Computed values

orthorhombic W₃NbSe₈ in Pmm2, #25 by r2SCAN+D3(BJ) -> formation energy -0.70 eV/atom
2H-MoTe2 in P63/mmc by SCAN (remark: doubtful: it includes the strain energy of another functional's geometry) -> formation energy -0.28 eV/atom; vs experiment: MoTe2 (P21/m): formation enthalpy = -84 kJ/mol (powder, 298.15 K, quoted from O'Hare and Hope)
MnBi in P63/mmc by DFT-PBE -> formation energy 0.21 eV/atom; vs experiment: formation enthalpy = -4.7 kcal/mol (298 K)
rhombohedral GeCr₂SiTe₆ in R3, #146 by MACE-MPA-0+D3(BJ) (machine-learned potential) -> formation energy -0.18 eV/atom
TiSnSe4 in P2/m by PET-MAD-S 1.6 (machine-learned potential) (remark: doubtful: it includes the strain energy of another functional's geometry) -> formation energy -0.81 eV/atom
orthorhombic yttrium monoaluminate in Imma, #74 by DFT-PBE -> formation energy -3.31 eV/atom; vs experiment: YAlO3 (perovskite, Pnma): formation enthalpy = -1813.4 kJ/mol (298 K)
orthorhombic hafnium(IV) silicate in Pmmm, #47 by DFT-PBE -> formation energy -2.81 eV/atom; vs experiment: HfSiO4 (hafnon (zircon structure), I41/amd): formation enthalpy = -2050.6 kJ/mol (298 K, drop solution calorimetry)
tetragonal Al₂NiTa in I-4m2, #119 by WC (remark: doubtful: it includes the strain energy of another functional's geometry) -> formation energy -0.20 eV/atom
α-PbO2-type tin(IV) oxide in Pbcn, #60 by DFT-PBEsol -> formation energy -1.64 eV/atom; vs experiment: SnO2 (P42/mnm): formation enthalpy = -580.2 kJ/mol
hexagonal Au₁₀SrRb in P6/mmm, #191 by DFT-r2SCAN -> formation energy -0.34 eV/atom
monoclinic magnesium titanium trioxide in C2/m, #12 by DFT-PBEsol -> formation energy -3.02 eV/atom; vs experiment: MgTiO3 (geikielite, rhombohedral, R-3): formation enthalpy = -3.2601 eV/atom (298 K)
orthorhombic CaLiN in Pnma, #62 by PBEsol+D3 (remark: doubtful: it includes the strain energy of another functional's geometry) -> formation energy -0.80 eV/atom; vs experiment: formation enthalpy = -217 kJ/mol (powder, high-temperature oxide melt drop solution calorimetry)
zinc-blende Si₀.₅Ge₀.₅ by PW91 (remark: doubtful: it includes the strain energy of another functional's geometry) -> formation energy 0.03 eV/atom
orthorhombic Sn₂CdPb₃Se₆ in Cmmm, #65 by DFT (LDA) (remark: doubtful: it includes the strain energy of another functional's geometry) -> formation energy -0.46 eV/atom
B8As4Bi3Sb in I-4m2 by DFT-PBE -> formation energy 0.43 eV/atom
trigonal InAlGaP₃ in P3m1, #156 by DFT-PBE (remark: doubtful: it includes the strain energy of another functional's geometry) -> formation energy -0.41 eV/atom